Calculated properties

formula  space group  functional  E_f [eV/atom]  experiment
Ca5Bi2Se2  #12  r2SCAN+rVV10  -1.43  -
BaLaZr3Os2SnS  #139  DFT (r2SCAN)  -1.03  -
KY4Ge5  Cmcm  DFT (PBEsol)  -0.79  -
Ru3Rh  Amm2  DFT (r2SCAN)  -0.01  -
AgAl3As2S2  #26  DFT (r2SCAN)  -0.75  -
W2P  #129  vdW-DF-cx  -0.18  -
Ga4GeSb2Te  #121  HSE06+D3  -0.19  -
Ca7Mn8Si17O48  #1  r2SCAN+U  -2.96  -
Ba2HgSe2  #129  r2SCAN+rVV10  -1.84  -
KLaZr7O16  #146  DFT (r2SCAN)  -3.65  -
Ba5Sr2O5(O2)2  #2  DFT (r2SCAN)  -2.54  -
SrCa2Zr6N9  #12  DFT (r2SCAN)  -1.78  -
PbSi31  #217  DFT (r2SCAN)  0.04  -
Na4Al3Ge3O12(NO2)  #9  DFT (r2SCAN)  -2.20  -
NbNi4IrCuTe2  #119  DFT (r2SCAN)  -0.19  -
YPt4Zn  #216  DFT (PBEsol)  -0.74  -
MgTe  #136  DFT (r2SCAN)  -1.03  MgTe (P63mc): formation enthalpy -208 kJ/mol (powder, tabulated experimental enthalpy)
Cr2W3O12  Pbcn  DFT (r2SCAN)  -2.32  -
InGaN2  #113  DFT (r2SCAN)  -0.33  -
Be3B7N7Te3  #147  DFT (r2SCAN)  -1.07  -
Be3WN4  #186  r2SCAN+rVV10  -1.02  -
Mg3SiO  #127  hybrid DFT (HSE06)  -1.04  -
MgIr2Al  #225  DFT (r2SCAN)  -0.76  -
BaCu3Al2  Cmmm  DFT (r2SCAN)  -0.13  -
Hg3Al6Ge2SiAs12  #23  r2SCAN+rVV10  -0.30  -
Ti7N9  C2/m  DFT (r2SCAN)  -1.69  -
Lu2Ti2O5Se2  #160  DFT (r2SCAN)  -2.85  -
MnAl2O5  #15  DFT (r2SCAN)  -2.80  -
FrTh2As3  #194  r2SCAN+rVV10  -1.29  -
Sc2Hf4Ta2C7  #12  DFT (r2SCAN)  -0.87  -
Th3IrIn5  P-62m  DFT (r2SCAN)  -0.57  -
KNi2TiO3(AsO4)  R-3  r2SCAN+U+rVV10  -2.00  -